Simulation summary

Na₂CaCrF₇ (sodium calcium chromium fluoride) (Ima2) | r2SCAN | maximum atom-resolved spin moment 2.870 Bohr magnetons
CuZr intermetallic (Cm), +1.6% uniaxial deformation along [100] | r2SCAN | density of electronic states g(E) within roughly 0.2 eV on either side of the Fermi level 0.894 states/eV per atom
MnNbP2 (P-3m1) | PBEsol | magnetic moment 0.5 μ_B/atom
ordered Mo₀.₇₅W₀.₂₅Se₂ (Pmm2), (010) biaxial strain, ε_∥ = +1.5%, ε_⊥ = 0 | GFN1-xTB (tight binding) | directional harmonic mean hole mass ⟨1/m_h*⟩⁻¹ 0.938 m0 | strain energy per atom 4.456 meV atom⁻¹ | ⟨σ_∥⟩ (tension positive) 2.358 GPa
KLiSnN₂ (potassium lithium tin nitride) (P4̄m2), -1% equibiaxial strain in (100) | PET-OMat-S (machine-learned potential) (remark: without LO-TO splitting) | ω_max(Γ) 535 cm⁻¹
Co₂CrSi (cobalt chromium silicide) (Fm3̄m) | PBE | density of electronic states g(E) within roughly 0.2 eV on either side of the Fermi level 0.507 states/eV per atom | average Fermi velocity 2.034 10⁵ m/s | spin polarization ratio near the Fermi energy 98.96 % | maximum atom-resolved spin moment 1.912 Bohr magnetons
ordered Sn₀.₅Ge₀.₅ (P6₃mc) | PW91 | calculated band gap E_g 0.0 eV
Fe₄Ni₃ intermetallic (Immm) | MEAM (force field) | volume per atom 12 Å³ per atom
Fe2CoPdNi4 (C2/m) | LDA (VWN) | magnetic moment 1.3 μ_B/atom
Ba3ZrSn2O9 (P4/mmm) | MACE-MPA-0 (machine-learned potential) | bulk modulus 137 GPa
GeO, 2D sheet | PBE | E_vac − E_CBM 2.8 eV
In4SbAs3 (P-43m) | revTPSS | calculated band gap E_g 0.0 eV
WSSe (Cm), +1.6% biaxial strain in the (100) plane | PET-MAD-S 1.6+D3(BJ) (machine-learned potential) | volume per atom 20 Å³ per atom
defect chalcopyrite CdIn₂Te₄, -0.8% uniaxial deformation along [001] | LDA | volume per atom 33 Å³ per atom; vs measured: unstrained CdIn2Te4 (I-4): volume 34.10 Å³/atom (diffraction)
RhCo₇ intermetallic (C2/m), +1% uniaxial deformation along [001] | PBEsol | d_max from Co to its first coordination shell 2.555 Å | strain averaged over the two transverse directions -0.284 %
PbSi₅C₄Ge₂ (P3m1) | GFN1-xTB (tight binding) | volume per atom 16 Å³ per atom
ZrHf₃Si₂Ge₂ (Pm) | SevenNet-l3i5 (machine-learned potential) | Voigt–Reuss–Hill shear modulus 55.48 GPa | VRH-averaged elastic modulus E 144.7 GPa | polycrystalline Poisson's ratio ν (Hill average) 0.304 | isotropic aggregate V_P 4.545 km/s | polycrystalline shear wave velocity 2.411 km/s | Debye temperature derived from elastic moduli 306.1 K
Y2CrMnO6 (P-6m2) | PBEsol | magnetic moment 0.7 μ_B/atom
PbZrO3 (P4mm) | HSEsol | calculated band gap E_g 3.1 eV
PbSi (lead silicide) (I4̄m2) | PBEsol | E_form 0.5 eV atom⁻¹
Be2Si (Fm-3m), +1% biaxial strain in the (001) plane | SevenNet-l3i5 (machine-learned potential) | volume per atom 12 Å³ per atom
Ti₄CN₃ (Pm3̄m), 7.5 GPa | r2SCAN | volume per atom 9 Å³ per atom
ordered Ge₀.₅Si₁.₅C₃ (Cm), +2% equibiaxial strain in (001) | rSCAN | density of electronic states g(E) within roughly 0.2 eV on either side of the Fermi level 0.144 states/eV per atom
PAsO₄ (Pnma) | PBE+D3(BJ) | effective mass of electrons 1.22 m0